Simulation summary

Q: What does AM05 give for Ge<sub>2</sub>HfZrO<sub>6</sub> (R3m, #160)?
A: The hole mass (harmonic mean over directions) is 1.532 m_e.

Task: estimate the DFT (PBEsol) result for Ti<sub>8</sub>CN<sub>3</sub> (C222, #21) ((001) in-plane biaxial strain of +2%).
Answer: longest distance from C to its first shell of neighbours 2.086 Å and strain normal to the (001) plane -1.517 %

Q: What does revTPSS give for Sr<sub>2</sub>Fe<sub>2</sub>OS<sub>2</sub>F<sub>2</sub> (I4/mmm, #139) (uniaxially strained by +2% along [100])?
A: The net moment is 0.88 μB/atom.

Task: estimate the DFT (PBEsol) result for Mg<sub>2</sub>HgSeTe<sub>2</sub> (P3m1, #156).
Answer: mean electron mass 0.08 m_e

Q: What does DFT (LDA) give for ScTaO<sub>4</sub> (I-4m2, #119)?
A: The elastic Debye temperature is 430.5 K.

Q: What does DFT (r2SCAN) give for TaVO<sub>5</sub> (Pm, #6) (remark: doubtful: it includes the strain energy of another functional's geometry)?
A: The energy of formation is -2.69 eV/atom.

Task: estimate the DFT (PBE) result for RuCoNi<sub>2</sub>Si<sub>8</sub> (P2/m, #10) ((001) in-plane biaxial strain of +1.2%).
Answer: lattice constant a 6.833 Å, lattice constant b 3.874 Å, lattice constant c 6.720 Å, density 5.013 g/cm³, mean distance to the nearest neighbour 2.349 Å and shortest distance from Ni to its first shell of neighbours 2.362 Å

Task: estimate the vdW-DF-cx result for NbVSi<sub>2</sub> (Immm, #71) (remark: without LO-TO splitting).
Answer: top optical phonon 414 cm-1

Task: estimate the DFT (LDA) result for SnHgSe<sub>2</sub> (P-4m2, #115).
Answer: volume 32.0 Å³/atom

Q: What does DFT (PBEsol) give for Ge2ZrTiO6 (I4mm) (at 5 GPa)?
A: The lattice constant a is 5.398 Å, the lattice constant c is 8.503 Å, the density is 5.098 g/cm³, the mean distance to the nearest neighbour is 1.941 Å, the shortest distance from Ti to its first shell of neighbours is 1.738 Å and the longest distance from Ti to its first shell of neighbours is 1.738 Å.

Q: What does DFT (PBE) give for NiPd<sub>2</sub>Zn (P4/mmm, #123) (remark: doubtful)?
A: The largest spin moment on one atom is 0.291 μB.

Task: estimate the DFT (PBEsol) result for Sr<sub>2</sub>TiBiO<sub>6</sub> (P4/mmm, #123).
Answer: density 6.274 g/cm³, mean distance to the nearest neighbour 2.149 Å, lattice constant a 4.120 Å, lattice constant c 8.234 Å and mean distance from the Ti site to its 6 nearest neighbours 2.003 Å

Q: What does DFT (PBEsol) give for Co (Fm-3m, #225)?
A: The bulk modulus is 248 GPa.
Experimentally, it has a bulk modulus of 182 GPa (300 K).

Q: What does MACE-MPA-0 (machine-learned potential) give for MgSnCSe (R3m, #160) ([11-20] axis strained by -2.4%, remaining dimensions unchanged) (remark: without LO-TO splitting)?
A: The top optical phonon is 587 cm-1.

Q: What does DFT (PBEsol) give for a 2D sheet of ZrSnSe<sub>4</sub>?
A: The work function is 5.84 eV.

Q: What does DFT (PBE) give for TiZr<sub>2</sub>VN<sub>4</sub> (P4mm, #99)?
A: The volume is 10.9 Å³/atom.

Task: estimate the RPBE result for Ag3ClBr2 (P-3m1).
Answer: bulk modulus 29 GPa

Task: estimate the DFT (LDA) result for SnSb (P6/mmm, #191) (at a pressure of 6 GPa).
Answer: volume 24.7 Å³/atom
Measurements on SnSb (Fm-3m) at ambient pressure find a volume of 28.79 Å³/atom (diffraction).

Task: estimate the DFT (PBEsol) result for Zr<sub>2</sub>GeSiSe<sub>8</sub> (Pmmm, #47).
Answer: energy of formation -0.60 eV/atom

Task: estimate the PET-MAD-S 1.6 (machine-learned potential) result for PdPtSbAs (P3m1, #156) (remark: without LO-TO splitting).
Answer: top optical phonon 185 cm-1

Q: What does DFT (PBEsol) give for Mn<sub>3</sub>Fe<sub>3</sub>Ga<sub>2</sub> (Amm2, #38) ((010) in-plane biaxial strain of +1.5%)?
A: The net moment is 1.21 μB/atom.

Task: estimate the DFT (PBEsol) result for ordered PtGe<sub>0.25</sub>Si<sub>0.75</sub> (Pm, #6) ([010] axis strained by -1.5%, remaining dimensions unchanged).
Answer: density of states within about 0.2 eV of the Fermi level 0.230 states/eV per atom, energy relative to the unstrained cell 2.760 meV/atom and uniaxial stress, positive in tension -3.876 GPa

Task: estimate the DFT (PBE) result for MgCd<sub>2</sub>Te<sub>3</sub> (I-4m2, #119) (remark: doubtful).
Answer: static permittivity 10.7

Task: estimate the DFT (r2SCAN) result for Sb<sub>3</sub>Te<sub>4</sub> (P6<sub>3</sub>/m, #176) (remark: doubtful).
Answer: density of states within about 0.4 eV of the Fermi level 0.419 states/eV per atom